First-principles data

Compound	Space group	Functional	Bulk modulus [GPa]	experimental value
Y4SiSe3	I4/mmm	DFT (r2SCAN)	79	-
BiAu2La	Fm-3m, cubic	r2SCAN+rVV10	87	-
Al5InTi6	Immm, orthorhombic	DFT (r2SCAN)	111	-
Ba3Ge2B6O16	P-1, triclinic	DFT (r2SCAN)	80	-
C18H20N4O4	P1, triclinic	r2SCAN+rVV10	16	-
PbRb4O4	P-1, triclinic	DFT (r2SCAN)	32	-
Ga11Cs8Cl	R-3c, rhombohedral	DFT (r2SCAN)	14	-
henmilite Ca2CuB2O12H12	P-1, triclinic	DFT (r2SCAN)	46	-
AlRuCrTi	F-43m, cubic	DFT (r2SCAN)	178	-
ordered TiCoCuGa0.5Al0.5	P-4m2, tetragonal	DFT (r2SCAN)	155	-
BaNd2FeS5	I4/mcm	DFT (r2SCAN)	67	-
alpha-Pd3Nb	-	DFT (r2SCAN)	217	-
TaPd5	C2/m	DFT (r2SCAN)	212	-
diindium triselenide	R-3c, rhombohedral	r2SCAN+rVV10	69	In2Se3 (beta' (monoclinic, layered), C2/m): bulk modulus = 41.7 GPa (powder, synchrotron XRD in diamond anvil cell)
Fe2YBaO5	P4/mmm, tetragonal	r2SCAN+U	148	-
Pd3Sc2Ca	P4/mmm, tetragonal	DFT (r2SCAN)	88	-
ordered ScRh2Ge0.5Si0.5	Amm2, orthorhombic	DFT (r2SCAN)	174	-
ordered Rh2ZnIn0.5Ga0.5	P4/mmm, tetragonal	DFT (r2SCAN)	194	-
AuPdLa2Ge2	P-6m2, hexagonal	DFT (r2SCAN)	90	-
Pd4ScY3	Pmmm, orthorhombic	DFT (r2SCAN)	101	-
Zn4Hf3Mg	Pmmm, orthorhombic	DFT (r2SCAN)	107	-
Nb5Ba2O9	P4/mmm, tetragonal	DFT (r2SCAN)	194	-
La3Y2Pd2	C2/m	DFT (r2SCAN)	41	-
VTa4B6	Cmmm, orthorhombic	DFT (r2SCAN)	297	-